DFT results

Sr5Bi2O2 (P4/mmm), F substituting for O, 1 in 8 | OFR2 (remark: doubtful) | calculated widest DOS gap near the Fermi level E<sub>F</sub> 0.874 eV
ZnCo2O4 (I41/amd), Cd substituting for Co, 1 in 8 | HSE06 | calculated widest DOS gap near the Fermi level E<sub>F</sub> 2.170 eV | calculated energy gap between occupied and unoccupied states 0.269 eV | net magnetic moment of the simulation cell (spin only) 1 μ_B | maximum local spin moment 0.156 μ_B [measured: ZnCo2O4 (Fd-3m): optical gap = 2.26 eV (film, optical transmission)]